DFT (PBE) predicts that trigonal ordered HgSe₀.₅Te₀.₅ (P3m1) (same cell size and shape as Cd₂SeTe) has a mean nearest-neighbour (NN) spacing of 2.737 Å and a mean Hg-site bond distance (CN = 4) of 2.779 Å.

DFT (PBE) predicts that trigonal Nb1 V2 (P3̄m1) (same cell size and shape as Ti₂Nb) has a mean nearest-neighbour (NN) spacing of 2.798 Å and a mean V-site bond distance (CN = 12) of 2.873 Å.

DFT (PBE) predicts that a nanosheet of Pt1 S2 Sn1 Te2 has a mean nearest-neighbour (NN) spacing of 2.565 Å, a thickness t measured between outermost atomic centres of 3.099 Å, an a-axis lattice constant of 3.856 Å, a unit-cell edge length b of 6.625 Å and a mean Sn-site bond distance (CN = 6) of 2.772 Å.

DFT (PBE) gives a nanosheet of Bi1 Sb1 Se4 Sn1 a mean nearest-neighbour (NN) spacing of 2.912 Å, a thickness t measured between outermost atomic centres of 10.50 Å, an a-axis lattice constant of 4.165 Å and an avg. 1NN shell distance (Se site) of 2.977 Å.

DFT (PBEsol) predicts that monoclinic Co7 Cu1 Ta4 (C2/m) (under biaxial strain of +1% in the (100) plane, other dimensions fixed) has a mean nearest-neighbour (NN) spacing of 2.478 Å, a minimum first-shell distance around Cu of 2.360 Å and a longest center-to-vertex distance in the Cu coordination polyhedron of 2.373 Å.

DFT (PBE) gives Sr4SSe3 (R-3m) (+1% uniaxial strain along [11-20], other dimensions held) a mean nearest-neighbour (NN) spacing of 3.111 Å, a minimum first-shell distance around Sr of 3.067 Å and a longest center-to-vertex distance in the Sr coordination polyhedron of 3.153 Å.

r2SCAN meta-GGA gives monoclinic O5 Ta2 (Cm) (applied [100]–[010] shear of +3%) a mean nearest-neighbour (NN) spacing of 1.935 Å and a minimum first-shell distance around O of 1.862 Å.

DFT (PBEsol) predicts that orthorhombic Hf1 O6 Pb2 Zr1 (Pmm2) (same cell size and shape as Pb₂HfTiO₆) has a mean nearest-neighbour (NN) spacing of 2.097 Å and a mean Zr-site bond distance (CN = 5) of 2.018 Å.

DFT (PBE) predicts that CoPdSi4 (R-3m) (on the lattice of CoNiSi4) has a mean nearest-neighbour (NN) spacing of 2.266 Å and a mean Pd-site bond distance (CN = 8) of 2.396 Å.

DFT (PBE) gives tetragonal ordered Hf₀.₂₅Zr₀.₇₅O₂ (I4̄2m) (under biaxial strain of +2.25% in the (001) plane, other dimensions fixed) a mean nearest-neighbour (NN) spacing of 2.094 Å.

DFT (PBEsol) gives orthorhombic La1 S3 Sc1 (Pnma) (under biaxial strain of -2.25% in the (010) plane, other dimensions fixed) a mean nearest-neighbour (NN) spacing of 2.557 Å, a minimum first-shell distance around La of 2.807 Å and a longest center-to-vertex distance in the La coordination polyhedron of 3.260 Å.

r2SCAN meta-GGA gives KCaI3 (P4/mbm) (on the lattice of KSrI3) a mean nearest-neighbour (NN) spacing of 3.346 Å and a mean Ca-site bond distance (CN = 6) of 3.206 Å.

rev-vdW-DF2 gives rhombohedral Br2 Ge1 I2 Sn1 (R3m) (+2.4% uniaxial deformation along [11̄00], cell otherwise fixed) a mean nearest-neighbour (NN) spacing of 2.992 Å, a minimum first-shell distance around I of 3.013 Å and a longest center-to-vertex distance in the I coordination polyhedron of 3.180 Å.

DFT (PBE) gives a nanosheet of Se2 Ta1 a mean nearest-neighbour (NN) spacing of 2.614 Å, a thickness t measured between outermost atomic centres of 3.354 Å, an a-axis lattice constant of 3.473 Å and a mean Se-site bond distance (CN = 3) of 2.614 Å.

DFT (PBE) predicts that CuAu-ordered Ga2AsSb (P-4m2) (on the lattice of In2AsSb) has a mean nearest-neighbour (NN) spacing of 2.921 Å and a mean Ga-site bond distance (CN = 6) of 3.040 Å.

r²SCAN+D3(BJ) gives orthorhombic Mo3 S8 Ta1 (Imm2) (under biaxial strain of +4.5% in the (010) plane, other dimensions fixed) a mean nearest-neighbour (NN) spacing of 2.449 Å, a minimum first-shell distance around Mo of 2.443 Å and a longest center-to-vertex distance in the Mo coordination polyhedron of 2.451 Å.

PBE+D3(BJ) predicts that In4Se3S (P3m1) (+1.5% biaxial strain in the (0001) plane, other dimensions held) has a mean nearest-neighbour (NN) spacing of 2.639 Å, a minimum first-shell distance around Se of 2.659 Å and a longest center-to-vertex distance in the Se coordination polyhedron of 2.662 Å.

DFT (PBEsol) predicts that monoclinic As5 Nb6 P1 (C2) (under biaxial strain of +3% in the (001) plane, other dimensions fixed) has a mean nearest-neighbour (NN) spacing of 2.597 Å, a minimum first-shell distance around As of 2.602 Å and a longest center-to-vertex distance in the As coordination polyhedron of 2.704 Å.

DFT (PBEsol) predicts that monoclinic Al8 C3 Si3 (Cm) (under biaxial strain of +3% in the (001) plane, other dimensions fixed) has a mean nearest-neighbour (NN) spacing of 2.148 Å, a minimum first-shell distance around Si of 2.466 Å and a longest center-to-vertex distance in the Si coordination polyhedron of 3.079 Å.

DFT (PBE) gives CdPbSTe (R3m) (on the lattice of CdHgSTe) a mean nearest-neighbour (NN) spacing of 2.601 Å and a mean Pb-site bond distance (CN = 4) of 2.791 Å.

DFT (PBEsol) predicts that Pb5As (R32) (on the lattice of Pb5Sb) has a mean nearest-neighbour (NN) spacing of 3.419 Å and a mean As-site bond distance (CN = 12) of 3.447 Å.

r2SCAN meta-GGA gives tetragonal Ba1 O3 Ti1 (I4/m) (under biaxial strain of +2% in the (001) plane, other dimensions fixed) a mean nearest-neighbour (NN) spacing of 1.985 Å, a minimum first-shell distance around O of 1.814 Å and a longest center-to-vertex distance in the O coordination polyhedron of 1.989 Å.

PBE+D3(BJ) gives rhombohedral In1 Te1 (R3m) (same cell size and shape as InSe) a mean nearest-neighbour (NN) spacing of 2.726 Å and a mean Te-site bond distance (CN = 3) of 2.771 Å.

DFT (PBEsol) gives a nanosheet of Br2 Ni1 (+2% in-plane uniaxial strain perpendicular to the shortest lattice vector) a mean nearest-neighbour (NN) spacing of 2.497 Å, a thickness t measured between outermost atomic centres of 2.743 Å, a minimum first-shell distance around Ni of 2.497 Å, a longest center-to-vertex distance in the Ni coordination polyhedron of 2.522 Å and an in-plane transverse strain of -0.523 %.

DFT (PBEsol) predicts that monoclinic Au4 P3 Pb2 Sb1 (Cm) (+2% uniaxial deformation along [100], cell otherwise fixed) has a mean nearest-neighbour (NN) spacing of 2.450 Å, a minimum first-shell distance around Au of 2.302 Å and a longest center-to-vertex distance in the Au coordination polyhedron of 2.936 Å.

r2SCAN meta-GGA predicts that tetragonal Cr1 O1 (P4₂/mmc) (under biaxial strain of +1.6% in the (001) plane, other dimensions fixed) has a mean nearest-neighbour (NN) spacing of 2.008 Å, a minimum first-shell distance around Cr of 2.008 Å and a longest center-to-vertex distance in the Cr coordination polyhedron of 2.008 Å.

r2SCAN meta-GGA predicts that monoclinic Al2 Ga1 N6 Sc3 (Cm) (same cell size and shape as Sc₃InAl₂N₆) has a mean nearest-neighbour (NN) spacing of 1.976 Å and a mean Ga-site bond distance (CN = 4) of 2.046 Å.

DFT (PBE) predicts that CsCl-type LiPd has a mean nearest-neighbour (NN) spacing of 2.590 Å, an a-axis lattice constant of 2.991 Å and a mean Li-site bond distance (CN = 8) of 2.590 Å. When LiPd (Pm-3m) is measured, a = 2.977 Å (diffraction).

DFT (PBE) gives orthorhombic ordered Hf₀.₇₅Ti₀.₂₅C (Cmmm) (applied [010]–[100] shear of +4.5%) a mean nearest-neighbour (NN) spacing of 2.273 Å, a minimum first-shell distance around Hf of 2.287 Å and a longest center-to-vertex distance in the Hf coordination polyhedron of 2.324 Å.

DFT (PBEsol) predicts that Cd2ZnTe3 (Imm2) (-3% biaxial strain in the (010) plane, other dimensions held) has a mean nearest-neighbour (NN) spacing of 2.639 Å, a minimum first-shell distance around Zn of 2.581 Å and a longest center-to-vertex distance in the Zn coordination polyhedron of 2.594 Å.

PBE+D3(BJ) gives monoclinic Hf3 S8 V1 (P2/m) (+2% uniaxial deformation along [010], cell otherwise fixed) a mean nearest-neighbour (NN) spacing of 2.485 Å, a minimum first-shell distance around V of 2.421 Å and a longest center-to-vertex distance in the V coordination polyhedron of 2.432 Å.

DFT (PBE) predicts that AgAu2 (Cmcm) (on the lattice of PdAu2) has a mean nearest-neighbour (NN) spacing of 2.873 Å and a mean Ag-site bond distance (CN = 12) of 2.884 Å.